Calculated properties

Within DFT-PBEsol, a neutral H interstitial defect in TiV5Sb2 [P-4m2] (32-atom supercell, elemental reference states) is found to have a defect formation energy of -0.6 eV.
LuTeH [P-6m2] was studied in SevenNet-l3i5 (machine-learned potential), where its elastic stiffness constant C44 equals 66.15 GPa, its νH equals 0.211, its polycrystalline P-wave velocity equals 4.340 km s⁻¹, its polycrystalline transverse sound velocity equals 2.625 km s⁻¹ and its elastic-constant Debye temperature TD equals 329.2 K.
When Ag (P63/mmc) is measured, the volume is 18.04 Å³/atom (diffraction). 4H-Ag [P63/mmc] was studied in DFT (r2SCAN), where its cell volume per atom equals 17 Å³/atom.
A neutral Cs vacancy in CsKZnSn [Ama2] (simulation box of 32 atoms) was studied in r2SCAN+rVV10, where its calculated widest gap in the density of states around EF equals 0.753 eV and its calculated energy gap between occupied and unoccupied states equals 0.000 eV.